DFT results

cubic GaN, doped with 10^19.1 cm⁻³ Mg and 10^18.7 cm⁻³ Ge, grown at 1400 °C with anion share 1 and 10^0 bar of hydrogen, annealed at 850 °C by our DFT code (r2SCAN) (remark: hydrogen from H2 or its compound with the anion, whichever gives it the lower chemical potential) -> E_F (T = 300 K) 0.0992 eV, acceptor depth 0.127 eV
NbIO6 (R-3) by r2SCAN+rVV10 -> density 5.42 g/cm^3, ΔE vs. competing phases 30 meV atom⁻¹, atomisation energy per atom 4.55 eV per atom
gallium-doped GeO2 containing 35 mol% SnO2, with a dopant concentration of 10^15 cm⁻³, after growth in 10^−1 bar of hydrogen at 800 °C and anion share 1 followed by annealing at 750 °C by VASP (PBEsol) (remark: hydrogen from H2 or its compound with the anion, whichever gives it the lower chemical potential) -> E_F (T = 300 K) 0.276 eV, acceptor depth 0.124 eV, base-10 logarithm of the equilibrium solubility in cm⁻³ 20.08, supersaturation of the dopant -1.49 eV
C defect in Ga20In16N36 (layer thickness 10 nm) by HSE06 multiphonon and radiative capture coefficients in Shockley-Read-Hall statistics -> log10(τ_SRH) -8.02 s
Ca3SrO4 (Pm-3m) by DFT-r2SCAN -> ΔH_f -3.11 eV per atom
Pb (Fm-3m) by DFT-r2SCAN -> calculated band gap 0.00 eV; vs experiment: band gap 0 eV (a metal, no gap)
NiAs-type platinum monobismuthide by DFT-PBE -> volume per atom 23.7 Å3/atom; vs experiment: volume 22.13 Å³/atom (diffraction)
CsMgCl3 (cesium magnesium chloride) (P63/mmc), (21-31) slab by r2SCAN+rVV10 -> surface energy σ 0.33 J m-2
alpha-cadmium uranate, element: O, temperature: 1200, vacancies: 2 by PET-OMat corrected by r2SCAN, by classical dynamics (remark: the mean slope of a curved Arrhenius plot) -> activation energy for O diffusion with 2% O vacancies from MD with a DFT-corrected potential 0.58 eV
HgPd2Sc(111) surface (Fm-3m) by r2SCAN+rVV10 -> work function 4.40 eV
TaNa3I2F6 (P-3) by r2SCAN+rVV10 -> density 4.12 g/cm^3, ΔE vs. competing phases 21 meV atom⁻¹, atomisation energy per atom 4.46 eV per atom
VTaO5 (P21/c) by DFT-HSE06 -> calculated band gap 3.80 eV
HfO2: monoclinic HfO2 with 2 Ta added, and 2 Hf and 1 O removed, in charge state +2, structure e92844 by our DFT code (PBEsol) -> E − E_start -0.30 eV
AlB2-type magnesium diboride (P6/mmm) by DFT-PBE -> volume per atom 9.6 Å3/atom; vs experiment: volume 9.68 Å³/atom (diffraction)
Fe2LuSiC (Cmcm) by DFT-r2SCAN -> maximum local magnetic moment 1.73 μB, μ_0M_s 0.00 T, spin polarization ratio at the Fermi energy (absolute value) 0.0 %, energy change from FM to the most stable non-FM ordering -100 meV per magnetic atom
MgCdSiSe4 (I-4) by G0W0 from r2SCAN, before the exciton -> calculated G0W0 band gap without excitonic effects 3.35 eV
WS2 with 10^20.5 niobium dopant atoms per cubic centimetre, synthesized at 900 °C with the anion share set to 0.6 by our DFT code (r2SCAN) -> log₁₀ of the valence-band hole concentration in cm⁻³ 20.50, base-10 logarithm of the equilibrium solubility in cm⁻³ 20.61, supersaturation of the dopant -0.0731 eV
AlCoMgO4 (Imma), ion: Mg, by: vacancy, directions: 3 by r2SCAN (on a learned potential's structures, which DFT didn't relax again where its forces were small, with any size correction from that potential's own relaxations) -> 3D percolation barrier for vacancy-mediated Mg migration 1.07 eV
CaSbAsO6 (P312) by DFT-r2SCAN -> volume per atom 12.4 Å3/atom
WS2 with 30% WSe2, doped with 10^20.6 cm⁻³ Ta, grown at 1100 °C with anion share 0.7 by VASP (PBEsol with hybrid band edges) -> log₁₀ of the valence-band hole concentration in cm⁻³ 20.60, supersaturation of the dopant -0.0375 eV
Al2ZnSe3S (R-3m) by DFT-HSE06 -> calculated smallest direct band-gap energy E_g,dir 2.62 eV
VOF3 (vanadium oxytrifluoride) (Cc), (13-1) slab by r2SCAN+rVV10 -> surface energy σ 0.24 J m-2
1.4 µm thick InP layer with a doping concentration of 2 × 10¹⁶ cm⁻³ by golden-rule ionisation rates on PBE orbitals with energies matched to HSE06 -> electron ionization threshold energy 3.56 eV
Sn2Hf5N4 (P-3m1) by DFT-r2SCAN -> ΔH_f -1.36 eV per atom
NV⁻ in 3C-SiC (back-site Sn) by our DFT code (PBE, 216 sites) -> axial zero-field splitting 961.6 MHz, E 52.4 MHz, ¹³C Fermi contact term at C1 75.3 MHz, ¹³C dipolar hyperfine coupling b at C1 22.1 MHz
NiBaN (Pbcm) by DFT-r2SCAN -> magnetic moment 0.00 Bohr magnetons per atom
ZrNF (zirconium nitride fluoride) (R-3m) by r2SCAN+rVV10 -> calculated band gap 2.64 eV
Si: the Si(001) surface with 1 C, 2 Cl and 1 Si added, structure 72e4f4 by DFT-r2SCAN -> E − E_start -2.00 eV
U2V2O11 (uranyl divanadate) (C2/m) by DFT-HSE06 -> calculated smallest direct band-gap energy E_g,dir 2.18 eV
SnS with 10^15 silver dopant atoms per cubic centimetre, synthesized at 500 °C with the anion share set to 1 by VASP (PBEsol) -> log₁₀ of the valence-band hole concentration in cm⁻³ 19.69, acceptor depth 0.00140 eV, supersaturation of the dopant -0.707 eV
ferruccite (NaBF4) (Cmcm) by DFT-r2SCAN -> hole self-trapping energy 2.21 eV, STH level depth 6.72 eV
Al6ThNdSr (P6mm) by DFT-r2SCAN -> density 4.59 g/cm^3, ΔE vs. competing phases 29 meV atom⁻¹, density of states at the Fermi energy 0.33 per eV per atom